smithite (AgAsS$_2$) in C2/c, no. 15 by HSE06 -> calculated lowest direct bandgap 2.21 eV; vs observed: band gap = 1.95 eV (powder, diffuse reflectance absorption edge)
ZnSnN$_2$ (zinc tin nitride) in P-4m2, no. 115 by HSE06 -> calculated lowest direct bandgap 1.17 eV, calculated band gap in the presence of spin-orbit coupling 1.17 eV, ρ 6.56 g/cc, formation energy ΔE$_{cp}$ relative to the most competing phases 40 meV/atom
Au$_2$InGaTe$_4$ in Pccm, no. 49 by HSE06 -> calculated lowest direct bandgap 1.24 eV
Ba3Si4C2 in I4/mcm by HSE06 -> calculated lowest direct bandgap 0.81 eV
Cd$_2$GeSiP$_4$ in I-4, no. 82 by HSE06 -> calculated lowest direct bandgap 2.08 eV
HP3-silicon disulfide by HSE06 -> calculated lowest direct bandgap 4.42 eV, ρ 2.26 g/cc, formation energy ΔE$_{cp}$ relative to the most competing phases 55 meV/atom; vs observed: SiS2 (orthorhombic, Ibam): density = 2.02 g/cm³
Cs$_2$WO$_2$Cl$_4$ in Imm2, no. 44 by PBE0 -> calculated lowest direct bandgap 5.03 eV, calculated band gap in the presence of spin-orbit coupling 4.96 eV, ρ 3.81 g/cc
Mg$_2$ZnN$_2$ in I4/mmm, no. 139 by r2SCANh -> calculated lowest direct bandgap 1.46 eV, ρ 3.99 g/cc, formation energy ΔE$_{cp}$ relative to the most competing phases 71 meV/atom
Cs$_4$Ge$_3$Si in P-43n, no. 218 by HSE06 -> calculated lowest direct bandgap 1.97 eV
KBaHgAs in F-43m, no. 216 by HSE06 -> calculated lowest direct bandgap 1.55 eV
Na4CaBi2 in I-42d by HSE06+D3 -> calculated lowest direct bandgap 1.05 eV, ρ 4.64 g/cc, formation energy ΔE$_{cp}$ relative to the most competing phases 111 meV/atom
VOF (vanadium(III) oxyfluoride) in Pnma, no. 62 by r2SCAN+U -> calculated lowest direct bandgap 0.91 eV